Calculated properties

Compound	Space group	Case	Method	Remark	Theoretical band gap [eV]	expt.
Se (elemental selenium)	#12	at p = 3 GPa	rVV10	-	0.00	Se (P3121) at ambient pressure: band gap 1.8 eV (0 K)
HfAgGa	P-6m2	on the lattice of HfAgSi	HSE06	-	0.00	-
rock-salt SrSe	Fm-3m	-1.2% biaxial strain in the (001) plane	LDA (VWN)	-	2.02	unstrained SrSe (NaCl type, Fm-3m): band gap 3.81 eV (single crystal, 2 K, indirect, X conduction band to Γ valence band)
AlGa3Se4Te2	#8	-	evGW@r2SCAN	-	2.27	-
trigonal barium silicide	-	-0.75% biaxial strain parallel to (0001)	HSEsol	-	0.00	unstrained BaSi2 (orthorhombic, BaSi2 type, Pnma): band gap 1.3 eV (300 K, indirect; one of two listed values)
AlAsCdSe	#160	-3% biaxial strain parallel to (0001), zero out-of-plane strain	HSE06	-	2.13	-
magnesium scandium platinum boride (Mg2Sc2Pt4B)	#139	-	r2SCAN+SOC	-	0.00	-
intermetallic YCu2Al3	#191	+4.5% shear deformation between [0001] and [11-20]	r2SCAN-L	-	0.00	-
zirconium platinum bismuth antimonide (Zr6PtBiSb)	#174	-	PBEsol	-	0.00	-
SiSe2 (silicon(IV) selenide)	#122	+1.2% biaxial strain parallel to (001)	HSE06	-	3.46	unstrained SiSe2 (phase not stated): band gap 2.4 eV
cobalt ruthenium silicide (Co2RuSi2)	#139	+1% biaxial strain parallel to (001)	r2SCAN+rVV10	-	0.00	-
lanthanum silver cadmium antimonide (LaAgCdSb2)	#156	at p = 1 GPa	DD-RSH-CAM	-	0.34	-
Mg4SSeTe2	#156	-	HSE06	-	2.61	-
strontium nitride (SrN6)	#70	at p = 5 GPa	HSE06	-	5.04	-
O11P4Pd2S	#3	-	WC	-	1.60	-
MnWO4 (manganese tungsten oxide)	#2	-	PBEsol+DMFT	not the ground state	2.69	-
SSe3SnTi	#8	-	HSE06+D3(BJ)	-	0.84	-
rubidium sodium copper selenide (RbNa2CuSe2)	#107	-	LDA	-	1.39	-
titanium zinc chloride (Ti2ZnCl4)	#12	at p = 2 GPa	r2SCAN+rVV10	-	0.00	-
intermetallic Ta4Al3	#191	-	HSE06	-	0.00	-
CaAl2S4	I422	-	r2SCANh	-	4.73	CaAl2S4 (Fddd): band gap 4.83 eV (single crystal, 13 K, optical absorption)
Bi5O12SbW	#1	+4.5% biaxial strain parallel to (010)	HSE06	-	3.42	-
potassium lithium bismuth antimonide (K2Li4BiSb)	#25	-	M06-SX	-	1.03	-
Be4CN8Si3	#5	-	B3LYP	-	5.49	-
CGa2O	#166	-	HSE06	-	0.22	-
V2GaN	R-3m	-	r2SCAN	-	0.00	-
intermetallic Sc2Co3Ga	#166	at p = 10 GPa	HSE06	-	0.00	-
As3Ga3InN	#6	+2% biaxial strain parallel to (010)	r2SCAN	-	0.00	-
niobium molybdenum tin germanide (Nb3Mo3SnGe)	#146	-	HSE06	-	0.00	-
S2TeZn3	#156	-1.5% biaxial strain parallel to (0001)	PBEsol0	-	1.78	-
CdSnPSb	I212121	on the lattice of CdSnAsSb	mBJ	-	0.16	-
BaFNaS	#129	-	LDA	-	3.02	-